DFT results

compound & symmetry & case & functional & remark & result & lab value \\
\hline
ordered Ga0.4Al0.6As & Cm, monoclinic & -1.6% strain applied along the [100] axis & DFT (r2SCAN) & - & strain energy per atom 2.501 meV/atom; uniaxial stress (tension positive) -2.195 GPa & - \\
NaTlTeSe4 & Cm, monoclinic & - & DFT-PBEsol & - & compression modulus 27 GPa & - \\
YSc3C2Te2 & P3m1, trigonal & - & DFT-PBEsol & - & compression modulus 104 GPa & - \\
β-gallium sesquiselenide & Cc, monoclinic & +0.8% isotropic strain within the (001) plane & DFT (r2SCAN) & - & cell length a 6.776 Å; cell length b 11.91 Å; c 6.684 Å; mass per unit volume 4.898 g/cm³; mean NN distance 2.387 Å; minimum first-shell coordination distance d_min of Ga 2.340 Å & Ga2Se3 (Cc): a = 6.661, b = 11.652, c = 6.649 Å (X-ray powder diffraction, on the paper's own axes) \\
ordered GaP0.5As0.25Sb0.25 & I-42m, tetragonal & - & hybrid DFT (HSE06) & - & calculated E_g (direct) 1.359 eV & - \\
Cu3VS3Se & R3m, rhombohedral & - & DFT (r2SCAN) & - & cell length a 7.748 Å; c 9.222 Å; mass per unit volume 4.330 g/cm³; mean NN distance 2.248 Å; minimum first-shell coordination distance d_min of Cu 2.274 Å; longest Cu bond length in the first coordination shell 2.732 Å & - \\
Ti2PtIn & P4/mmm & - & DFT (r2SCAN) & doubtful: it includes the strain energy of another functional's geometry & ΔE_f -0.57 eV atom⁻¹ & - \\
ordered MgSe0.625S0.375 & I4/mmm, tetragonal & - & DFT-PBEsol & - & κ_l,avg (300 K) 6.129 W/m·K; κ_L perpendicular to c at room temperature 6.171 W/m·K; lattice thermal conductivity parallel to c (300 K) 6.046 W/m·K; orientation-averaged phonon thermal conductivity at room temperature for isotopically pure material 6.221 W/m·K & - \\